## BaSrPb₂O₆ (P4/mmm)
MACE-MPA-0 (machine-learned potential) results
shear modulus (Hill average): 52.44 GPa
Young's modulus (Hill average): 135.0 GPa
elastic constant C11: 206.6 GPa
elastic constant C12: 55.86 GPa
elastic constant C13: 54.32 GPa
elastic constant C33: 209.2 GPa

## Sr₂MgReO₆ (Fm3̄m)
PBEsol results
net magnetic moment: 0.09 μB per atom

## Li₂CaMn₃O₈ (R3̄m)
PBE results
mean electron effective mass: 1.41 electron masses

## NbFeSb (niobium iron antimonide) (F4̄3m)
GW (G0W0@PBE) results
calculated band gap: 0.31 eV
measured: band gap 0.41 eV (room-temperature FTIR reflectance)

## C54 titanium disilicide, external pressure of 6 GPa
PBEsol results
volume: 13.3 Å³ per atom
measured: TiSi2 (Fddd) at ambient pressure: volume 14.14 Å³/atom (diffraction)

## InBr (indium monobromide) (Cmcm)
GW (G0W0@PBE) results
calculated band gap: 1.35 eV
measured: band gap 2.13 eV (an indirect exciton gap, at 2 K, by wavelength-modulated absorption, on a single crystal)

## Li₄GeSiSe₆ (Cm)
PBE results
remark: doubtful
hole mass (harmonic mean over directions): 0.551 m_e

## CoSi₂ (cobalt disilicide) (Cmce)
PET-OMat-S (machine-learned potential) results
volume: 12.6 Å³ per atom
measured: CoSi2 (Fm-3m): volume 12.87 Å³/atom (diffraction)